When Al2GaInP4 (Pm) (2 + 2 superlattice) is calculated with DFT-PBEsol, the CBM effective mass is 0.37 m_e.

When InGaAl2AsP2Sb (Pm) (2 + 2 superlattice) is calculated with DFT-PBEsol, the density ρ is 4.260 g cm⁻³, the mean distance to the closest neighbouring atom is 2.442 Å, the a-axis length is 7.080 Å, the b-axis lattice constant is 4.090 Å, the c-axis length is 13.59 Å and the conventional unit-cell parameter β is 100.0 deg.

We ran DFT-PBEsol on Sn2LaNaO6 (P4/mmm) and found that its formation enthalpy is -2.2 eV/atom.

When SnGeS2Se2 (P3m1) (1 + 1 superlattice) is calculated with r2SCAN+D3(BJ), the polycrystalline shear modulus in the Voigt-Reuss-Hill approximation is 21.51 GPa, the E_VRH is 53.82 GPa, the elastic constant C11 is 128.1 GPa, the elastic constant C12 is 40.48 GPa, the elastic constant C13 is 11.34 GPa and the elastic constant C33 is 30.09 GPa.

When a two-dimensional structure of NbSeTe (two layers, parallel, Se over Te) is calculated with PBE+D3(BJ) (remark: doubtful), the electron work function is 5.0 eV.

We ran r2SCAN+rVV10 on Ni3Ir (R-3m) (remark: doubtful: it includes the strain energy of another functional's geometry) and found that its formation enthalpy is 0.1 eV/atom.

We ran DFT-PBEsol on Ga4N2AsP (Pm) (1 + 1 superlattice) and found that its electronic density of states near the Fermi level (within about 0.4 eV) is 0.072 states/eV per atom.

We ran DFT-PBE on GaAlSc4N6 (Pmmm) (1 + 1 superlattice) and found that its harmonic mean of the directional hole effective masses is 0.406 m_e.

In the lab, ZnGeAs2 (I-42d) shows a band gap of 1.15 eV. When chalcopyrite ZnGeAs2 is calculated with DFT-PBEsol, the calculated bandgap energy is 0.2 eV.

We ran DFT-PBEsol on Cu3RhN (Pm-3m) and found that its magnetization M is 0.0 μB per atom.

We ran DFT (r2SCAN) on ideal beta-cristobalite GeO2 and found that its CBM effective mass is 0.34 m_e.

When hexagonal LaCl3 (P63/m) is calculated with DFT (r2SCAN), the mean atomic volume is 27 Å^3/atom.

When TiHfPb2N4 (Pmc21) (2 + 2 superlattice) is calculated with DFT-PBE, the CBM effective mass is 0.47 m_e.

In experiments on Fe0.333Co0.333Ni0.333 (alloy, Fm-3m), the saturation moment per atom is 1.702 μB (5 K, SQUID magnetometry). When NiCoFe (I4mm) is calculated with DFT (r2SCAN), the magnetization M is 1.8 μB per atom.

When Si3Ge3Sn2 (Pm) (1 + 1 superlattice) is calculated with DFT-PBEsol, the calculated bandgap energy is 0.0 eV.

When LiAgTi2 (P4mm) is calculated with r2SCAN+D3(BJ), the electronic density of states near the Fermi level (within about 0.4 eV) is 0.522 states/eV per atom.